We ran mBEEF on Al7NSb6 in I-4m2 (remark: doubtful: it includes the strain energy of another functional's geometry) and found that its E_f is -0.20 eV atom⁻¹.

When Co2Ni3 in I4/mmm, No. 139 is calculated with PET-OMat-S (machine-learned potential), the E_f is -0.01 eV atom⁻¹.

We ran PET-MAD-S 1.6 (machine-learned potential) on Ta3Hg in Pm-3n, No. 223 and found that its E_f is 0.21 eV atom⁻¹.

When CuPAsN in I212121, No. 24 is calculated with PET-OMat-S (machine-learned potential), the E_f is 0.13 eV atom⁻¹.

We ran PET-OMAD-S (machine-learned potential) on Mg2CdZnS4 in P3m1, No. 156 (P3m1 order with 10% unlike pairs) and found that its E_f is -1.06 eV atom⁻¹.

When CaLaPd2Si4 in Amm2, No. 38 is calculated with HSE, the E_f is -0.81 eV atom⁻¹.

We ran LDA on C10H10O4S2 in P-1, No. 2 (remark: doubtful: it includes the strain energy of another functional's geometry) and found that its E_f is -0.44 eV atom⁻¹.

When ZnHg2S2Se in C2, No. 5 is calculated with PET-OMAD-S (machine-learned potential), the E_f is -0.33 eV atom⁻¹.

When YAu3As2 in C2/m is calculated with GGA-PBEsol, the E_f is -0.41 eV atom⁻¹.

We ran r²SCAN on PbInAsSe in R3m, No. 160 and found that its E_f is -0.33 eV atom⁻¹.

When AgAlTe2 in Amm2, No. 38 is calculated with WC (remark: doubtful: it includes the strain energy of another functional's geometry), the E_f is -0.15 eV atom⁻¹.

We ran r²SCAN on ZrCoGe2 in P4/nmm and found that its E_f is -0.51 eV atom⁻¹.

When SnPd2SbBi2 in Cm, No. 8 is calculated with rev-vdW-DF2 (remark: doubtful: it includes the strain energy of another functional's geometry), the E_f is -0.17 eV atom⁻¹.

We ran MACE-MPA-0+D3(BJ) (machine-learned potential) on CO2 in P42/mnm, No. 136 (started as P42/mnm) (remark: doubtful: it relaxed to a cell whose proportions differ from the given one's by over 8%) and found that its E_f is -1.51 eV atom⁻¹.

When Hf4Ir3RhPt4Zn4 in P-43m, No. 215 is calculated with vdW-DF-cx (remark: doubtful: it includes the strain energy of another functional's geometry), the E_f is -0.82 eV atom⁻¹.

We ran PET-MAD-S 1.6 (machine-learned potential) on CaBiF6 in C2/m (remark: doubtful: it includes the strain energy of another functional's geometry) and found that its E_f is -2.88 eV atom⁻¹.

When Nb2Se5 in C2/m is calculated with r²SCAN, the E_f is -0.57 eV atom⁻¹.

We ran SevenNet-0 (machine-learned potential) on Heusler FeCo2Ga and found that its E_f is -0.25 eV atom⁻¹. In experiments on it, the formation enthalpy is -103 kJ/mol (give or take 0.027, at 298 K, by direct synthesis calorimetry).

When Nb4Ta3Mo2 in P-3m1, No. 164 is calculated with r2SCAN+SOC, the E_f is -0.05 eV atom⁻¹.

When In3GaSb4 in I212121, No. 24 is calculated with r²SCAN, the E_f is -0.23 eV atom⁻¹.

When Cr5NiTe8 in P2/m, No. 10 is calculated with r²SCAN, the E_f is -0.40 eV atom⁻¹.

We ran PET-OMAD-S (machine-learned potential) on MgZnPt3Si in R3m, No. 160 and found that its E_f is -0.64 eV atom⁻¹.

We ran rev-vdW-DF2 on Y3ScAl4O12 in Pm, No. 6 (remark: doubtful: it includes the strain energy of another functional's geometry) and found that its E_f is -3.58 eV atom⁻¹.

We ran SCAN on CoNi2Cu5 in C2/m, No. 12 (remark: doubtful: it includes the strain energy of another functional's geometry) and found that its E_f is 0.06 eV atom⁻¹.